{"formula": "1T-TiSe2", "sg": "P-3m1", "xc": "r²SCAN+rVV10", "calculated VBM–CBM gap [eV]": 0.0, "experiment": "band gap 0.08 eV (1T, normal state (1x1x1), 300 K, ARPES)"}